Computed values

KCu3O2 (R-3m) / PBEsol / lattice constant a 6.143 Å / lattice constant c 8.993 Å / density 4.437 g/cm³ / mean distance to the nearest neighbour 1.949 Å
Ge5Sn7 (Pmm2) / rVV10 / density of states within about 0.4 eV of the Fermi level 0.117 states/eV per atom
NiCl2 (nickel chloride), two-dimensional crystal / SCAN / electron affinity 4.67 eV
AuSb3 (P4/mmm), keeping the AuBi3 lattice / PBEsol / mean distance to the nearest neighbour 2.830 Å / mean distance from the Sb site to its first shell of neighbours 3.092 Å
FeSi-type RuSi (P213), +2% biaxial strain in the (001) plane / PBE (remark: doubtful: the gap is so narrow that the bands may be crossed or inverted) / theoretical band gap 0.07 eV; vs experiment: unstrained RuSi (P213): band gap 0.31 eV (activated resistivity)
Sn2Ge2Se3Te (Pm) / rev-vdW-DF2 / formation energy -0.28 eV per atom
Ta2O5 (tantalum pentoxide) (Pmm2) / PBEsol / electron effective mass 0.56 electron masses
WSSe (P-3m1), +2% biaxial strain in the (0001) plane / PBE+D3(BJ) / theoretical smallest direct gap 0.919 eV; vs experiment: WSSe (alloy, P63/mmc): optical gap 1.77 eV (1 layer, micro-photoluminescence peak)
antiperovskite Sc3InN (Pm-3m) / PBE / bulk modulus 106 GPa
SiC (silicon carbide) (P63/mmc) / PBE+D3(BJ) / theoretical smallest direct gap 1.583 eV; vs experiment: SiC (3C, F-43m): smallest direct gap 6.0 eV (298 K)
Al2O3 (alumina) (Pnnm), under 4 GPa / PBE / static dielectric constant 8.9; vs experiment: Al2O3 (R-3c) at ambient pressure: static permittivity 9.4 (alumina substrate ceramic)
W3Ti4MoSi8 (Pm) / PBEsol / formation energy -0.46 eV per atom
MgMnSeTe (Pmm2) / LDA (remark: not the ground state) / electron effective mass 1.41 electron masses
Pb2HfTiO6 (P4/mmm), keeping the Pb2HfZrO6 lattice / revPBE / hole mass (harmonic mean over directions) 1.775 m_e
Sn3V2S2Se8 (P3m1) / PBE+D3(BJ) / formation energy -0.46 eV per atom
Sr2TiSnO6 (P4/mmm) / PBE / density 5.576 g/cm³ / mean distance to the nearest neighbour 2.145 Å / lattice constant a 4.031 Å / lattice constant c 8.024 Å / mean distance from the Sr site to its 12 nearest neighbours 2.846 Å
Mg3ZnO4 (Pmmm), -3% strain along [100], no Poisson relaxation / PBEsol / static dielectric constant 11.6
In3GaAs3P (Amm2) / r²SCAN+D3(BJ)-ATM / bulk modulus 65 GPa
Ca3MgO4 (P4/mmm) / r²SCAN+rVV10 / volume 12.7 Å³ per atom
fluorite-type silica / non-SCC DFTB (tight binding) / energy relative to the P1 structure 1569 meV/atom
In2NAs (P3m1), under biaxial strain of -1.5% in the (0001) plane / PBE / lattice constant a 3.878 Å / lattice constant c 20.03 Å / density 6.083 g/cm³ / mean distance to the nearest neighbour 2.330 Å / shortest distance from In to its first shell of neighbours 2.178 Å / longest distance from In to its first shell of neighbours 2.630 Å
Sr2AlTaSe6 (C2/m) / MACE-MPA-0 (machine-learned potential) / lowest optical phonon at the zone centre (negative if imaginary) -29.63 cm⁻¹
InGaO3 (R3c) / PBE / electron effective mass 0.16 electron masses
HfNb2CN2 (P3m1) / MACE-MPA-0 (machine-learned potential) / bulk modulus 311 GPa
Sn2Si3Ge5 (I-4m2), under biaxial strain of -1.5% in the (100) plane / GFN1-xTB (tight binding) / volume 24.6 Å³ per atom
NbMnGe (P-62m) / PBEsol / volume 14.1 Å³ per atom; vs experiment: volume 14.94 Å³/atom (diffraction)
KCs3BrICl2 (P4/mmm) / GLLB-SC / theoretical smallest direct gap 7.834 eV
RuIrNi2Al5 (Pmm2) / PET-OMat-S (machine-learned potential) / volume 16.0 Å³ per atom
Lu2CoIn3 (P63/mmc), +1.2% uniaxial strain along [0001] / PBEsol / volume 20.7 Å³ per atom
Al2SeS (P-6m2), under biaxial strain of +1.5% in the (0001) plane / PBE+D3(BJ) / energy relative to the unstrained cell 3.798 meV/atom / mean in-plane stress, positive in tension 1.774 GPa
SiGe7 (Amm2) / PET-MAD-S 1.6 (machine-learned potential) / lowest optical phonon at the zone centre (negative if imaginary) 60.92 cm⁻¹
HfNbV2S8 (P2/m) / LDA / lattice constant a 6.070 Å / lattice constant b 3.257 Å / lattice constant c 10.57 Å / density 5.004 g/cm³ / mean distance to the nearest neighbour 2.333 Å / β of the conventional cell 90.08 °